First-principles data

Q: What does PW91 give for CsMnCl3 (space group R3m)?
A: The net magnetic moment μ is 0.3 Bohr magnetons per atom.

Task: estimate the PET-OMAD-S (machine-learned potential) result for TaCuS2 (space group P63mc) (+1.5% biaxial strain in the (0001) plane).
Answer: cell volume per atom 16 Å³/atom

Task: estimate the PBE result for O3-NaScO2 (space group R-3m) (+2.4% uniaxial strain along [0001]).
Answer: softest optical mode frequency at q = 0 (negative if unstable) 145.9 cm-1

Task: estimate the PBE+D3(BJ) result for VSnS3Se (space group P3m1).
Answer: DOS near E_F (about ±0.2 eV) 0.407 states/eV per atom, spin polarization P close to the Fermi level 73.57 % and largest local magnetic moment (spin contribution) 1.183 μB

Task: estimate the MACE-MPA-0+D3(BJ) (machine-learned potential) result for Sc2LuAlO6 (space group P-6m2).
Answer: elastic constant C44 91.34 GPa, Hill-averaged Poisson ratio 0.323, aggregate compressional wave velocity V_P 6.909 km s⁻¹, polycrystalline shear wave velocity 3.531 km s⁻¹ and Debye temperature derived from elastic moduli 515.5 K

Q: What does PBEsol give for TiHf2NbSi4 (space group Pmmm) (+1.6% biaxial strain in the (100) plane)?
A: The unit-cell parameter a is 3.657 angstrom, the b is 4.611 angstrom, the unit-cell edge length c is 7.671 angstrom, the calculated density is 7.831 g/cm3, the mean nearest-neighbour distance is 2.622 angstrom and the minimum first-shell distance around Si is 2.581 angstrom.

Q: What does PBE give for YNbN2S (space group P-6m2) ([0001] axis strained uniaxially by +1%)?
A: The softest optical mode frequency at q = 0 (negative if unstable) is 66.96 cm-1.

Q: What does PET-MAD-S 1.6 (machine-learned potential) give for t-HfO2?
A: The softest optical mode frequency at q = 0 (negative if unstable) is 55.31 cm-1.

Task: estimate the PBEsol result for InGaAlN3 (space group P3m1) ([0001] axis strained uniaxially by +1.2%).
Answer: E_strain 1.545 meV/atom and stress along the uniaxial loading direction (positive for tension) 3.468 GPa

Task: estimate the PET-OMat-S (machine-learned potential) result for a two-dimensional (2D) nanosheet of WSSe (uniaxial ΔL/L_0 = +3% along the in-plane direction orthogonal to a shortest lattice vector).
Answer: E_strain 9.360 meV/atom and uniaxial stress as force per unit width (positive for tension) 3.222 N/m

Q: What does PBEsol give for Nb3Co3Cu2Al4 (space group C222)?
A: The net magnetic moment μ is 0.2 Bohr magnetons per atom.

Q: What does B3LYP give for Ga2AlBAs4 (space group Cm)?
A: The calculated lowest direct band-gap energy E_dir is 1.913 eV.

Q: What does RPBE give for ordered Zr0.5Ti0.5O2 (space group Cmmm)?
A: The calculated lowest direct band-gap energy E_dir is 2.350 eV.
When Zr0.5Ti0.5O2 (alloy, Pbcn) is measured, the band gap is 3.65 eV (diffuse reflectance at room temperature).

Q: What does HSE06@PBE give for AlAsS2Se2 (space group P-4) ([110] axis strained uniaxially by -2%)?
A: The calculated lowest direct band-gap energy E_dir is 1.974 eV.

Task: estimate the PBE+D3(BJ) result for Ag2Pb3 (space group P-3m1) (in the unit cell of Ag2Sn3).
Answer: DOS near E_F (about ±0.2 eV) 0.406 states/eV per atom

Task: estimate the rigid-ion Morse (force field) result for BaSrTi2O6 (space group P4/mmm) (-1.2% biaxial strain in the (100) plane).
Answer: E_strain 2.627 meV/atom and mean in-plane normal stress in the tension-positive convention -2.881 GPa

Task: estimate the PET-MAD-S 1.6 (machine-learned potential) result for SnGeSb4Se8 (space group Cm).
Answer: softest optical mode frequency at q = 0 (negative if unstable) -115.5 cm-1

Task: estimate the r2SCAN result for wurtzite GaN.
Answer: cell volume per atom 11 Å³/atom
In experiments on it, the volume is 11.52 Å³/atom (diffraction).

Q: What does PBE give for Lu6Mn15Fe8 (space group Fm-3m)?
A: The ΔE_f is -0.1 eV/atom.

Task: estimate the PBE result for Mg2Hg2Se3Te (space group Cm).
Answer: ΔE_f -0.7 eV/atom

Q: What does PW91 give for WTi2VO8 (space group C2/m) (+0.5% biaxial strain parallel to (010))?
A: The calculated band gap E_g is 0.0 eV.

Q: What does r2SCAN give for CuPt-ordered In0.5Ga0.5Sb (space group R3m) (at p = 4 GPa)?
A: The softest optical mode frequency at q = 0 (negative if unstable) is 30.98 cm-1.

Task: estimate the PET-OMat-S (machine-learned potential) result for CsCl-type NiAl.
Answer: cell volume per atom 12 Å³/atom
Experiment gives it a volume of 11.96 Å³/atom (diffraction).

Q: What does PBE give for MgZn2O3 (space group Cmc2_1)?
A: The largest Mg–ligand distance in the first coordination shell is 1.996 angstrom.

Task: estimate the CHGNet 0.3.0+D3(BJ) (machine-learned potential) result for wurtzite CdS (+3% biaxial strain parallel to (0001)) (remark: without LO-TO splitting).
Answer: maximum zone-center phonon frequency (no LO-TO splitting) 228 cm-1
Experimentally, CdS (F-43m) has a highest zone-centre phonon of 246 cm⁻¹ (film, 4.1 nm, 100 K, in situ resonant Raman).

Task: estimate the LDA+U result for B3 ZnO (-1.5% biaxial strain parallel to (111)).
Answer: cell volume per atom 11 Å³/atom
Experiment gives unstrained ZnO (P63mc) a volume of 11.80 Å³/atom (diffraction).

Task: estimate the PBE result for ZrFe6Ge6 (space group P6/mmm) (FM spin arrangement).
Answer: DOS near E_F (about ±0.4 eV) 0.859 states/eV per atom, spin polarization P close to the Fermi level -20.12 % and largest local magnetic moment (spin contribution) 1.934 μB
Experiment gives ZrFe6Ge6 (P6/mmm) an ordered moment of 1.96 μB (for Fe, 2 K, powder neutron diffraction).

Q: What does PET-MAD-S 1.6 (machine-learned potential) give for Ca2MgF6 (space group P-3m1)?
A: The cell volume per atom is 12 Å³/atom.

Task: estimate the PBE+D3(BJ) result for ordered Hf0.75Zr0.25Se2 (space group P2/m).
Answer: total-energy difference E − E(ordered C2/m) -0.139 meV/atom

Task: estimate the PBEsol+SOC result for SrBaZr2O6 (space group Fm-3m) (remark: doubtful: it includes the strain energy of another functional's geometry).
Answer: total-energy difference E − E(ordered Amm2) 3.157 meV/atom

Q: What does vdW-DF-C09 give for ordered Mg0.5Zn0.5O (space group P3m1) ([0001] axis strained uniaxially by -1.5%)?
A: The E_strain is 0.555 meV/atom and the stress along the uniaxial loading direction (positive for tension) is -0.968 GPa.

Task: estimate the PBE result for Mo4HgPb (space group C2/m) (at p = 3 GPa).
Answer: electronic DOS g(E_F) 0.669 states/eV per atom